DFT results

Crystal	Symmetry	System	Method	Remark	Result	lab value
YZrIr2Al	I-4m2	+1.2% uniaxial strain along [001]	DFT (r2SCAN)	without LO-TO splitting	top zone-centre optical mode 339 cm-1	-
TiVCo2Bi2	P-4m2	-	DFT (PBEsol)	-	average volume per atom 17.3 Å3/atom	-
NbTa₂W₅	#139	-	DFT-LDA	-	average volume per atom 16.0 Å3/atom	-
Ga₃N₄Zn	#215	-	DFT (PBEsol)	-	average volume per atom 11.4 Å3/atom	-
BrCl₃Li₂Zn	#8	-	DFT (PBEsol)	-	G_VRH 6.84 GPa; modulus of elasticity (Hill average) 17.99 GPa; ω_max(Γ) of the simulation cell 366.1 cm-1; formation energy referenced to the P4̄2m phases of Li₂ZnBr₄ and Li₂ZnCl₄ 1.123 meV per atom; ν (Hill average) 0.315; longitudinal wave velocity of the polycrystalline aggregate 3.077 km/s	-
CoMn₂Sn	#216	+2% isotropic strain within the (111) plane	optB88-vdW	doubtful: the run may have ended in a false, metastable or unconverged electronic or spin state	spin polarization near the Fermi level -58.60 %; largest atomic spin magnetic moment 3.389 Bohr magnetons	-
Ba₂OTe	#129	-	revPBE0	-	calculated smallest valence-to-conduction band gap at the same k-point 3.402 eV	optical gap = 2.93 eV (for light polarised perpendicular to c, at an unstated temperature, by optical absorption, on a thin flake of a single crystal)
Cu2ThSb2	P-3m1	-	MS1	doubtful: the cell isn't fully relaxed	calculated energy band gap 0.00 eV	-